PBE gives BaSrZr2O6 in #160 (remark: without LO-TO splitting) a top zone-centre optical mode of 789 cm⁻¹.
PBE gives SnC8Si in #1 (P1-type order, 80% pairs of dissimilar atoms) a calculated band gap of 0.6 eV.
PBEsol predicts that GeSc2Te4 in #67 has a volume of 28 A^3/atom.
PET-OMAD-S (machine-learned potential) gives SnOS in #198 an incompressibility of 106 GPa.
PET-OMAD-S (machine-learned potential) predicts that W2GeSi3 in #38 (+3% (100) biaxial strain) has a volume of 14 A^3/atom.
PBE+D3 gives Ag6AsPO8 in #195 (remark: doubtful) a mean density of states in a window of roughly ±0.4 eV centred on E_F of 0.070 states/eV per atom.
PBEsol gives Heusler MnRh2Ge in Fm-3m (remark: without LO-TO splitting) a top zone-centre optical mode of 247 cm⁻¹.
PBEsol gives AlYLu2O6 in #155 an E_f of -3.3 eV per atom.
SevenNet-l3i5 (machine-learned potential) gives Zn3SeTe2 in #164 (remark: without LO-TO splitting) a top zone-centre optical mode of 134 cm⁻¹.
PBEsol+SOC gives an isolated sheet of VReS2Se2 (remark: doubtful) an electron affinity (EA) of 4.8 eV.
LDA predicts that Ga4TeSeS2 in Pm has an E_f of -0.5 eV per atom.
PBEsol predicts that wurtzite InP in P63mc has a conduction-band effective mass of 0.05 m_e. As measured, InP (P63mc) has an electron mass of 0.078 m_e (nanostructure, along c, magneto-photoluminescence up to 29 T).
HSE06@PBE predicts that Bi4Te3SSe2 in Pm (-3% uniaxial strain along [001], other dimensions held) has a calculated minimum direct band gap of 0.940 eV.
PBEsol predicts that La5Si3 in P63/mcm has a mean density of states in a window of roughly ±0.4 eV centred on E_F of 1.070 states/eV per atom.
GFN1-xTB (tight binding) predicts that SnGeSi4 in Imm2 (-2.25% biaxial strain in the (001) plane) (remark: without LO-TO splitting) has a top zone-centre optical mode of 476 cm⁻¹.
PBEsol predicts that B2 NiMn in Pm-3m has a density of 7.980 g/cm^3, a nearest-neighbor distance averaged over all atoms of 2.486 Å, an a of 2.870 Å and a ⟨d_NN⟩ (Mn site, 12-fold coordination) of 2.614 Å. In experiments on it, a = 2.98 Å (diffraction).
PET-OMAD-S (machine-learned potential) gives W3Ag in P2/m an incompressibility of 254 GPa.
PBEsol gives MoVB2 in #109 a mean density of states in a window of roughly ±0.2 eV centred on E_F of 0.436 states/eV per atom.
r²SCAN predicts that simple cubic bismuth has a density of 10.05 g/cm^3, a nearest-neighbor distance averaged over all atoms of 3.256 Å, an a of 3.256 Å and a ⟨d_NN⟩ (Bi site, 6-fold coordination) of 3.256 Å. When Bi (R-3m) is measured, the density is 9.747 g/cm³ (at STP).
LDA predicts that Sc4Te3 in #166 has a volume of 24 A^3/atom.
PBEsol+SOC predicts that δ-tungsten mononitride in #187 has a calculated band gap of 0.0 eV.
PBEsol gives TiGeSiO6 in P2 a volume of 17 A^3/atom.
PET-MAD-S 1.6 (machine-learned potential) predicts that HgZnSSe in R3m has an E_f of -0.6 eV per atom.
PBEsol gives HfCrAs4 in #8 a volume of 17 A^3/atom.